First-principles data

| Formula | Symmetry | System | Theory | Remark | Result | experiment |
|---|---|---|---|---|---|---|
| TiPo | P6₃/mmc, no. 194 | - | GGA-PBEsol | - | cell volume per atom 22.6 Å³ per atom | volume = 22.66 Å³/atom (diffraction) |
| Sn5Se4Te | I4/mmm | - | r²SCAN | - | cell volume per atom 28.3 Å³ per atom | - |
| TiPdGe | Pnma, no. 62 | -1.5% biaxial strain in the (100) plane | GGA-PBEsol | - | R at 589 nm 54.81 %; n(589 nm) 3.348; extinction coefficient κ (λ = 589 nm) 3.275; n(193 nm) 1.627; extinction coefficient κ (λ = 193 nm) 2.046 | - |
| Sc₄C₃ | I4̄3d, no. 220 | +1.5% biaxial strain in the (001) plane | GGA-PBEsol | - | cell volume per atom 13.3 Å³ per atom | - |
| CoAgCu₆ | P2/m, no. 10 | - | SevenNet-l3i5 (machine-learned potential) | - | minimum optical phonon frequency ω_min at the Γ point (imaginary modes negative) 54.67 cm-1 | - |
| PaRu2In | Fm-3m | -0.8% biaxial strain in the (001) plane | GGA-PBEsol | without LO-TO splitting | highest optical phonon frequency at Γ 165 cm-1 | - |
| Mg₃Pb₃Se₅Te | P3m1, no. 156 | - | TM | - | calculated smallest direct gap 1.215 eV | - |
| HgZn₅S₅Se | P3m1, no. 156 | - | WC | - | formation energy from the elements -0.67 eV per atom | - |
| SeOCl2 | P21/m | at 1.5 GPa | HSEsol | - | calculated smallest direct gap 4.160 eV; median optical transition energy 7.023 eV | - |
| MgHf2N | R-3m | started as R-3m | HSE | - | calculated band gap 0.00 eV | - |
| Hf₄ZrS₉Te | P3m1, no. 156 | +0.5% biaxial strain in the (0001) plane | SCAN+rVV10 | - | electronic density of states near the Fermi level (within about 0.4 eV) 0.184 states/eV per atom | - |
| Cs₂RhF₅ | P4/mmm, no. 123 | - | GGA-PBEsol | doubtful | electronic density of states near the Fermi level (within about 0.2 eV) 0.873 states/eV per atom; spin polarization near E_F -16.48 % | - |
| Ga6AlAsSb6 | R3m | at 2 GPa | GGA-PBEsol | - | electronic density of states near the Fermi level (within about 0.4 eV) 0.051 states/eV per atom | - |
| InAl₅As₃P₃ | P3m1, no. 156 | - | B3LYP | - | calculated smallest direct gap 2.455 eV | - |
| ThZrTiO₆ | Cm, no. 8 | +1.6% uniaxial strain along [100] | r²SCAN | doubtful: two programs disagree under PBEsol | CBM effective mass 3.90 mₑ | - |
| BaSrTi₂O₆ | P4mm, no. 99 | - | GGA-PBEsol | - | cell volume per atom 12.2 Å³ per atom | - |